DFT results

| crystal | space group | case | functional | remark | result | measured |
|---|---|---|---|---|---|---|
| trigonal YSc<sub>2</sub>N<sub>3</sub> | P-3m1 | - | LDA | doubtful | VRH shear modulus G 150.9 GPa; modulus of elasticity (Hill average) 364.3 GPa; elastic constant C<sub>11</sub> 402.9 GPa; elastic constant C<sub>12</sub> 107.1 GPa; elastic constant C<sub>13</sub> 107.2 GPa; elastic constant C<sub>33</sub> 417.7 GPa | - |
| trigonal AuAlTe<sub>2</sub> | P3m1 | -2.4% isotropic strain within the (0001) plane | PBEsol | - | a 4.321 angstrom; c-axis lattice parameter 7.266 angstrom; theoretical density 6.771 g/cm3; mean nearest-neighbor separation 2.624 angstrom; minimum first-shell coordination distance d<sub>min</sub> of Al 2.563 angstrom; longest Al bond length in the first coordination shell 2.732 angstrom | - |
| HfFe6Ge6-type LuMn<sub>6</sub>Sn<sub>6</sub> | - | - | PBE | - | a 5.430 angstrom; c-axis lattice parameter 8.942 angstrom; theoretical density 8.850 g/cm3; mean nearest-neighbor separation 2.755 angstrom; minimum first-shell coordination distance d<sub>min</sub> of Lu 2.970 angstrom; longest Lu bond length in the first coordination shell 3.505 angstrom | a = 5.508, c = 8.989 Å (powder X-ray diffraction) |
| monoclinic ordered In<sub>0.5</sub>Ga<sub>1.5</sub>O<sub>3</sub> | Cm | [001] axis strained uniaxially by +0.8% | PBE | - | energy difference ΔE with respect to the unstrained lattice 0.417 meV atom⁻¹; applied uniaxial stress (σ > 0 for tension) 1.542 GPa | - |
| TiGe3C4 | P3m1 | - | PBE | - | conduction-band effective mass 0.47 mₑ | - |
| W3GeSi5 | Fmm2 | at 12 GPa | r²SCAN | - | longest Si bond length in the first coordination shell 2.618 angstrom; volumetric change -4.687 % | - |
| hexagonal TaW<sub>4</sub>C<sub>5</sub> | P-6m2 | - | PBE | - | DOS near E<sub>F</sub> (about ±0.2 eV) 0.262 states/eV per atom | - |
| tetragonal ordered Mg<sub>0.2</sub>Zn<sub>0.8</sub>S | I-4m2 | - | PBE | - | hole effective mass m<sub>h</sub>* harmonically averaged over directions 0.447 mₑ | - |
| antifluorite Rb2Se | Fm-3m | - | r2SCAN+D3(BJ) | - | VRH shear modulus G 6.53 GPa; modulus of elasticity (Hill average) 17.28 GPa; elastic constant C<sub>11</sub> 26.38 GPa; elastic constant C<sub>12</sub> 11.24 GPa; elastic constant C<sub>44</sub> 5.92 GPa | - |
| orthorhombic CoPtNi | Imm2 | -1% isotropic strain within the (001) plane | PBE | - | longest Pt bond length in the first coordination shell 2.626 angstrom; lattice strain perpendicular to the (001) planes 0.867 % | - |
| TlGaSSe | - | two-dimensional crystal | PBEsol | doubtful | conduction band minimum below the vacuum level 4.61 eV | - |
| hexagonal In<sub>2</sub>PBr | P-6m2 | - | rev-vdW-DF2 | - | average volume per atom 35.4 Å3/atom | - |
| orthorhombic PtNiGeSi | Pmn2<sub>1</sub> | - | PBEsol | - | longest Ni bond length in the first coordination shell 3.008 angstrom | - |
| cubic pyrochlore Ca<sub>2</sub>Nb<sub>2</sub>O<sub>7</sub> | - | -1% isotropic strain within the (110) plane | MACE-MPA-0+D3(BJ) (machine-learned potential) | - | average volume per atom 13.1 Å3/atom | unstrained Ca2Nb2O7 (Fd-3m): volume 12.56 Å³/atom (diffraction) |
| hexagonal TaNbVN<sub>3</sub> | P-6 | -4.5% (0001) biaxial strain, out-of-plane dimension fixed | PBE | - | mean nearest-neighbor separation 2.004 angstrom; minimum first-shell coordination distance d<sub>min</sub> of V 2.033 angstrom; longest V bond length in the first coordination shell 2.033 angstrom | - |
| hexagonal ordered W<sub>0.75</sub>Mo<sub>0.25</sub>S<sub>2</sub> | P-6m2 | -4.5% isotropic strain within the (0001) plane | PBE+D3(BJ) | - | energy difference ΔE with respect to the unstrained lattice 73.06 meV atom⁻¹; average in-plane stress (tensile positive) -15.97 GPa | - |